DFT results

With rVV10, we obtain for AlB2Sb3 (P3m1) a volume of 20.7 Å³/atom.

Calculations on Sn₄As₃ (R3̄m, #166) (uniaxial strain ε = +1.2% along [11̄00]) with PET-MAD-S 1.6 (machine-learned potential) yield a volume of 25.7 Å³/atom. Experiment gives unstrained Sn4As3 (R-3m) a volume of 24.76 Å³/atom (diffraction).

With MACE-MPA-0 (machine-learned potential), we obtain for Sr₃HfTi₂O₉ (Cmmm, #65) (-2% biaxial strain parallel to (001)) a volume of 12.6 Å³/atom.

Calculations on B₂NP (R3m, #160) with PBE yield a volume of 8.9 Å³/atom.

Calculations on NiSi₂ (Fm3̄m, #225) (+1% biaxial strain parallel to (110)) with PBEsol yield a volume of 13.2 Å³/atom. As measured, unstrained NiSi2 (Fm-3m) has a volume of 13.17 Å³/atom (diffraction).

With r²SCAN, we obtain for Rb3NbO8 (I-42m) a volume of 16.7 Å³/atom.

With PET-OMAD-S (machine-learned potential), we obtain for ordered AlSb₀.₇₅As₀.₂₅ (Amm2, #38) (+1.6% biaxial strain parallel to (001)) a volume of 27.9 Å³/atom.

Calculations on ordered Hf₀.₅Ti₀.₅WO₄ (Pmmm, #47) (-0.8% biaxial strain parallel to (010)) with r²SCAN yield a volume of 11.3 Å³/atom.

With PBEsol, we obtain for TlGaBi₂ (P4/mmm, #123) (uniaxial strain ε = -1.6% along [100]) a volume of 27.8 Å³/atom.

Calculations on ordered Sn₀.₂Ge₀.₈Te (Cm, #8) (+2.4% biaxial strain parallel to (001)) with PBE yield a volume of 29.5 Å³/atom.

Calculations on ZnIn2S4 (Fd-3m) (-1.6% uniaxial strain along [111]) with PET-OMAD-S (machine-learned potential) yield a volume of 21.0 Å³/atom. Experimentally, unstrained ZnIn2S4 (Fd-3m) has a volume of 21.21 Å³/atom (diffraction).

With rVV10, we obtain for WSnTe₄ (P3m1, #156) a volume of 30.2 Å³/atom.

Calculations on PbSb₂O₆ (R3̄m, #166) with PBE yield a volume of 13.5 Å³/atom. As measured, PbSb2O6 (P-31m) has a volume of 14.54 Å³/atom (diffraction).

With PBE, we obtain for La₂Ti₂O₇ pyrochlore (+3% biaxial strain parallel to (001)) a volume of 13.5 Å³/atom. In experiments on unstrained La2Ti2O7 (P21), the volume is 12.65 Å³/atom (diffraction).

Calculations on LiCaAlF6 (P312) with PBE yield a volume of 12.2 Å³/atom. When LiCaAlF6 (P-31c) is measured, the volume is 11.63 Å³/atom (diffraction).

With PBEsol, we obtain for Nb₂CAs MAX phase a volume of 14.0 Å³/atom.

With PW91, we obtain for MnP-type NiGe a volume of 13.8 Å³/atom. Experimentally, NiGe (Pnma) has a volume of 13.40 Å³/atom (diffraction).

Calculations on Al₈BC₅ (R3̄m, #166) (uniaxial strain ε = +1.6% along [0001]) with PBEsol yield a volume of 11.9 Å³/atom.

Calculations on SiC (Imm2) with optB88-vdW yield a volume of 10.9 Å³/atom. Experiment gives SiC (27-layer polytype, R3m) a volume of 10.34 Å³/atom (diffraction).

Calculations on Tl₃SbCl₆ (Fm3̄m, #225) (at 1.5 GPa) with PBE yield a volume of 33.8 Å³/atom.

Calculations on InB₇N₈ (Imm2, #44) with LDA yield a volume of 10.0 Å³/atom.

With PBE, we obtain for GeSi₂O₆ (C222, #21) a volume of 14.8 Å³/atom.

With PBE, we obtain for Cr₃CAs (Cmcm, #63) a volume of 11.3 Å³/atom.

Calculations on bct Si (I4/mmm, #139) with PET-OMAD-S (machine-learned potential) yield a volume of 21.1 Å³/atom. In the lab, Si (Fd-3m) shows a volume of 20.02 Å³/atom (diffraction).

With MACE-MPA-0 (machine-learned potential), we obtain for CoPtPAs (Pmm2, #25) a volume of 15.1 Å³/atom.

Calculations on Si₃CO₈ (Cmmm, #65) with PBEsol yield a volume of 7.6 Å³/atom.

Calculations on ordered CdS₀.₈Se₀.₂ (R3m, #160) with PET-MAD-S 1.6 (machine-learned potential) yield a volume of 26.0 Å³/atom.

With MACE-MPA-0 (machine-learned potential), we obtain for PtPd2NiSi4 (Pm) (+1.5% biaxial strain in the (001) plane) a volume of 14.5 Å³/atom.

With PET-OMat-S+D3(BJ) (machine-learned potential), we obtain for Hf3Ge3Si6N16 (P1) a volume of 12.3 Å³/atom.

Calculations on Co₂OS (P6̄m2, #187) with PBE yield a volume of 10.5 Å³/atom.

Calculations on fluorite-type CoSi₂ (Fm3̄m, #225) (uniaxial strain ε = +0.5% along [111]) with GFN1-xTB (tight binding) yield a volume of 13.7 Å³/atom. Experimentally, unstrained CoSi2 (Fm-3m) has a volume of 12.87 Å³/atom (diffraction).

With SevenNet-0 (machine-learned potential), we obtain for YbMg2Bi2 (P-3m1) (-1.2% biaxial strain in the (0001) plane) a volume of 30.4 Å³/atom. Experimentally, unstrained YbMg2Bi2 (P-3m1) has a volume of 29.57 Å³/atom (173 K, diffraction).